Calculated properties

Gd3Pd7P4 (space group C2/m) was studied in r2SCAN, where its formation energy per atom equals -1.04 eV per atom.
Fe₂GeSe₅ (space group No. 5) was studied in BEEF-vdW, where its formation energy per atom equals -0.19 eV per atom.
La₂LiSb₄ (space group No. 115) was studied in r2SCAN, where its formation energy per atom equals -0.95 eV per atom.
Li₂O₄TiZn (space group No. 20) was studied in r2SCAN, where its magnetization M equals 0.00 Bohr magnetons per atom.
Within HSE06, AlEu₂O₆Ta (space group No. 225) is found to have a HSE06 band gap of 2.04 eV.
Cr₂H₃O₆V (space group No. 8) was studied in r2SCAN+U+rVV10, where its magnetization M equals 0.00 Bohr magnetons per atom.
Within r2SCAN linear response, mean field, Co₂O₅Sr₂ (space group No. 47) is found to have a T_N^MFA (linear response) of 1178 K.
AuEuGe (space group No. 44) was studied in r2SCAN, where its highest magnetic moment on any atom equals 6.83 Bohr magnetons, its μ_0M_s equals 1.24 T, its Fermi-level spin polarization magnitude equals 76 % and its ferromagnetic stabilization energy relative to the lowest competing magnetic order equals 17 meV per magnetic atom.
GaHfNi₂ (space group No. 225) was studied in PBE, where its magnetization M equals 0.00 Bohr magnetons per atom.
Within r2SCAN+rVV10, Na₄O₂₄Ti₁₁ (space group No. 38) is found to have a formation energy per atom of -3.13 eV per atom.
Ag₂Pb₂S₃ (space group No. 199) was studied in r2SCAN+rVV10, where its crystal density equals 7.67 g/cm3 and its cohesive energy equals 3.37 eV per atom.
Within r2SCAN, Cu₂S₃Sn (space group No. 9) is found to have an average volume per atom of 20.0 Å³ per atom. In the lab, it shows a volume of 20.11 Å³/atom (diffraction).
Within r2SCAN, wurtzite GaP (space group P63mc) is found to have a magnetization M of 0.00 Bohr magnetons per atom.
Within DD-r2SCANH with spin-orbit coupling, GaIrS₃ (space group No. 36) is found to have a computed band gap of 2.16 eV.
AgAuCl₄ (space group No. 15) was studied in PBE, where its magnetization M equals 0.00 Bohr magnetons per atom.
Within r2SCAN+U, Na2UF6 (space group Fddd) is found to have a computed direct band gap of 2.21 eV.
BeGeTi (space group No. 129) was studied in r2SCAN, where its average volume per atom equals 13.3 Å³ per atom.
Co₆W₇ (space group No. 166) was studied in PBE, where its formation energy per atom equals -0.05 eV per atom.
CrF₂NaO (space group No. 62) was studied in r2SCAN, where its highest magnetic moment on any atom equals 2.26 Bohr magnetons, its μ_0M_s equals 0.00 T and its ferromagnetic stabilization energy relative to the lowest competing magnetic order equals -97.3 meV per magnetic atom.
Within RPBE against the same mixture, CILaN₂ (space group No. 11) (compare: mixture) is found to have a RPBE energy relative to the mixture of competing phases of 20 meV per atom.
Within PBE, B₄Pb₂Pu₃Rh₉ (space group No. 191) is found to have a magnetization M of 0.88 Bohr magnetons per atom.
Within r2SCAN, AsCoFeMn (space group No. 63) is found to have a computed band gap of 0.00 eV.
Within r2SCAN, Bi₂F₇Rb (space group No. 166) is found to have a formation energy per atom of -2.67 eV per atom.
Li2ZrBr5Cl (space group Cc) was studied in r2SCAN, where its formation energy per atom equals -1.75 eV per atom.
EuGaPO4 (space group P21/m) was studied in r2SCAN, where its formation energy per atom equals -2.42 eV per atom.
AcAg₂As₄La (space group No. 8) was studied in r2SCAN, where its magnetization M equals 0.00 Bohr magnetons per atom.
Al(HF2)F2 (space group C2/m) was studied in HSE06, where its computed band gap equals 10.16 eV.
Within PBE, CsO₂Sm (space group No. 194) is found to have a formation energy per atom of -2.53 eV per atom.
Within r2SCAN+D4, HS2O4Cl3 (space group P1) is found to have a computed direct band gap of 2.39 eV.
Within r2SCAN, VOF (space group Pmn21) is found to have an average volume per atom of 10.9 Å³ per atom.
Within r2SCAN, URh2GaGe (space group P4/nmm) is found to have a magnetization M of 0.00 Bohr magnetons per atom.
Within PBE, LiMgO₄Sb (space group No. 12) (compare: mixture) is found to have a PBE-optimized volume of 10.84 Å³ per atom and a PBE formation energy of -1.921 eV per atom.